In1 P1 by r²SCAN → volume per atom 26 A^3/atom; vs expt.: volume = 25.03 Å³/atom (diffraction)
rhombohedral Ba1 Ni2 O8 P2 [R-3] by GGA-PBEsol → volume per atom 12 A^3/atom; vs expt.: volume = 11.98 Å³/atom (173 K, diffraction)
orthorhombic Ge1 Ir1 Pt1 Si1 [Pmn2_1] by GGA-PBE → volume per atom 16 A^3/atom
L12 Fe3Ni [Pm-3m] by GGA-PBEsol → lattice parameter a 3.483 Å, D_calc 8.888 g/cm^3, average nearest-neighbor distance 2.463 Å, shortest Fe–X distance (X in the first shell) 2.463 Å, longest Fe–neighbour distance in the first coordination sphere 2.463 Å
cubic F1 Rb1 [Fm-3m], at the lattice parameters of KF by GGA-PBEsol → calculated E_g^dir 6.650 eV; vs expt.: unstrained F1 Rb1 (NaCl structure, Fm-3m): band gap = 10.3 eV
rutile-type MnF2, +3.6% (001) biaxial strain by PW91 (remark: not the ground state) → volume per atom 14 A^3/atom; vs expt.: unstrained MnF2 (P42/mnm): volume = 13.11 Å³/atom (diffraction)
orthorhombic Bi2 Ca1 O4 [Cmcm] by GGA-PBEsol (remark: doubtful: it includes the strain energy of another functional's geometry) → structural energy difference relative to the R3m form 21.20 meV/atom
monoclinic C6 Si5 Sn1 [Cm] by GFN1-xTB (tight binding) → bulk modulus B_0 197 GPa